Simulation summary

When cubic tin platinum germanide (SnPtGe) (F-43m) is calculated with r2SCAN, the mean atomic volume is 21 A^3/atom. When LaAu6 (C2/c) is calculated with PBEsol, the mean atomic volume is 19 A^3/atom. When monoclinic TiPt3S3Te4Se (Cm) is calculated with rev-vdW-DF2, the mean atomic volume is 23 A^3/atom. When PbZrO3 (R-3) is calculated with PBEsol (remark: doubtful: it relaxed to a cell whose proportions differ from the given one's by over 8%), the mean atomic volume is 16 A^3/atom. Measurements on PbZrO3 (Pbam) find a volume of 14.27 Å³/atom (100 K, diffraction). When monoclinic MgGa2Se2Te2 (C2) is calculated with PET-OMat-S+D3(BJ) (machine-learned potential), the mean atomic volume is 28 A^3/atom. When orthorhombic yttrium rhodium germanide (YRhGe) (Pnma) is calculated with MACE-MPA-0 (machine-learned potential), the mean atomic volume is 19 A^3/atom. When ZrInSeS (R3m) is calculated with PBEsol, the mean atomic volume is 23 A^3/atom. We ran PBEsol on monoclinic intermetallic Ag8Al3 (C2/m) and found that its mean atomic volume is 16 A^3/atom. We ran PET-OMat-S (machine-learned potential) on tetragonal HfCo2BSi (I4mm) and found that its mean atomic volume is 12 A^3/atom. We ran r²SCAN+rVV10 on rhombohedral nickel gold antimonide (Ni3AuSb8) (R-3) and found that its mean atomic volume is 21 A^3/atom. We ran r2SCAN on monoclinic intermetallic TaNbCo2 (P2_1/m) and found that its mean atomic volume is 14 A^3/atom. When AsSe (Fm-3m) is calculated with HISS, the mean atomic volume is 21 A^3/atom. As measured, AsSe (P21/c) has a volume of 26.63 Å³/atom (diffraction). We ran SevenNet-l3i5+D3(BJ) (machine-learned potential) on rhombohedral AgHg3SbO6 (R-3c) and found that its mean atomic volume is 15 A^3/atom. Experiment gives it a volume of 15.32 Å³/atom (293 K, diffraction). We ran Stillinger-Weber (force field) on monoclinic ZnCdHg4S2Se4 (Cm) and found that its mean atomic volume is 26 A^3/atom. We ran PBEsol+D3 on SnGeSi4N8 (Pm) and found that its mean atomic volume is 12 A^3/atom. When tetragonal Ni2Si (dinickel silicide) (I4/mmm) is calculated with PBEsol, the mean atomic volume is 12 A^3/atom. As measured, Ni2Si (P63/mmc) has a volume of 10.51 Å³/atom (diffraction). We ran r2SCAN on tetragonal MgCdRh8Zn4Ge2 (I4/mmm) and found that its mean atomic volume is 14 A^3/atom. We ran Stillinger-Weber (force field) on Zn5SSe2Te2 (Cm) and found that its mean atomic volume is 25 A^3/atom. When tetragonal intermetallic SrLa3LiMg (I4/mmm) is calculated with r2SCAN, the mean atomic volume is 36 A^3/atom. When monoclinic W3SiGe5 (C2) is calculated with optB88-vdW, the mean atomic volume is 15 A^3/atom. We ran PBEsol on tetragonal Cd2Sn2S3Te (P4mm) and found that its mean atomic volume is 24 A^3/atom. We ran PBEsol on tetragonal lithium lutetium sulfide (LiLuS2) (I4_1/amd) and found that its mean atomic volume is 19 A^3/atom. When monoclinic zirconium tantalum silicide (Zr2Ta3Si4) (P2_1/c) is calculated with HSE06, the mean atomic volume is 16 A^3/atom. We ran PBEsol on trigonal cadmium mercury sulfide (Cd2HgS3) (P3m1) and found that its mean atomic volume is 25 A^3/atom.